Simulation summary

According to r²SCAN+rVV10, Bi4S3Te3 (space group No. 12) has a V/N of 31.4 Å^3/atom.
At the SevenNet-0+D3(BJ) (machine-learned potential) level, HfZr3O8 (space group No. 121) shows a V/N of 11.4 Å^3/atom.
According to WC, BaPbH6 (space group No. 166) has a V/N of 13.1 Å^3/atom.
According to PBE, Sc5Co3Pt6Al7 (space group No. 174) has a V/N of 16.4 Å^3/atom.
According to PBE, CuZnGaSb2 (space group No. 47) has a V/N of 22.0 Å^3/atom.
At the PBE level, KAu2Br3 (space group No. 63) shows a V/N of 41.5 Å^3/atom.
According to MACE-MPA-0 (machine-learned potential), Ga2NP (space group No. 160) has a V/N of 16.2 Å^3/atom.
At the PBEsol level, Ga2Al2GeO8 (space group No. 12) (-1% uniaxial strain along [001]) shows a V/N of 10.3 Å^3/atom.
At the PBEsol level, paraelectric lithium metatantalate shows a V/N of 10.5 Å^3/atom. Experimentally, LiTaO3 (R3c) has a volume of 10.57 Å³/atom (293 K, diffraction).
At the PBEsol level, PtNi4CuAl6 (space group Pm) (+0.5% uniaxial strain along [010]) shows a V/N of 12.4 Å^3/atom.
According to GFN1-xTB (tight binding), ZrSSe (space group No. 164) (remark: doubtful: it relaxed to a cell whose proportions differ from the given one's by over 8%) has a V/N of 23.0 Å^3/atom.
According to LDA, BN (space group F-43m) (+3% uniaxial strain along [111]) has a V/N of 5.9 Å^3/atom. In the lab, unstrained BN (F-43m) shows a volume of 5.91 Å³/atom (diffraction).